compound & space group & system & theory & remark & result & lab value \\
\hline
Ag$_{2}$AuPt & P$\bar{6}$m2, hexagonal & (11$\bar{2}$0) surface plane, 4.2 Å thick & LDA & doubtful & electronic density of states near the Fermi level (within about 0.2 eV) 0.607 states/eV per atom & - \\
Si4CGe3 & P-4m2 & neutral Si vacancy (next to 4 Ge), 64-atom cell, from the pure elements & r2SCAN & - & E$_{f}$ 1.47 eV & - \\
ordered W$_{0.25}$Mo$_{0.75}$ & P2/m, monoclinic & point defect Ta$_{\mathrm{W}}$, 1-in-8 replacement & HSE06 & - & electronic density of states near the Fermi level (within about 0.4 eV) 0.426 states/eV per atom & - \\
VTc & Pm-3m & (110) surface, 8.5 Å film & HSE12s & - & vacuum work function 4.84 eV & - \\
Al$_{4}$In$_{2}$N$_{5}$As & P3m1, trigonal & point defect Zn$_{\mathrm{In}}$ (site 1 of 2), 1-in-6 replacement & SOGGA & - & substitutional energy -0.93 eV & - \\
CsCu5Se3 & Pmma & (100) surface, 14.9 Å film & HSE06 & - & calculated VBM–CBM gap 0.77 eV & bulk CsCu5Se3 (Pmma): band gap 1.4 eV (optical absorption) \\
ordered Sn$_{0.125}$Ge$_{0.6875}$Si$_{0.1875}$ & Pm, monoclinic & - & PBEsol & - & enthalpy of formation 0.05 eV per atom & - \\
RhZr$_{6}$As$_{2}$ & P31m, trigonal & neutral point defect As$_{\mathrm{Zr}}$ (14-fold site), calculated in a cell of 27 atoms & r2SCAN & - & mean outward NN displacement Δr around the defect -0.020 Å; maximum host-atom displacement 0.257 Å & - \\
InSr$_{3}$O & P6$_{3}$/mmc, hexagonal & (10$\bar{1}$0) surface plane, 12.6 Å thick & PBEsol & - & E$_{surf}$ 0.63 J/m^2 & - \\
TmKS$_{2}$ & R$\bar{3}$m, rhombohedral & - & PBEsol & - & electronic density of states near the Fermi level (within about 0.2 eV) 2.129 states/eV per atom; average electron speed at the Fermi level 0.475 10⁵ m/s; degree of spin polarisation around E$_{F}$ -95.41 %; largest on-site spin moment 1.670 μ_B & - \\
Ir$_{2}$HfSc$_{2}$ & P$\bar{3}$m1, trigonal & (11$\bar{2}$0) surface plane, 6.7 Å thick & vdW-DF3-opt2 & - & electronic density of states near the Fermi level (within about 0.2 eV) 0.897 states/eV per atom & - \\
Sc$_{2}$SiS & - & (11$\bar{2}$0)-oriented slab, thickness ≈ 7 Å, indexed as {110} in the underlying cubic cell, Ga substituted for the outermost Sc & mTASK & - & electronic density of states near the Fermi level (within about 0.2 eV) 0.249 states/eV per atom & - \\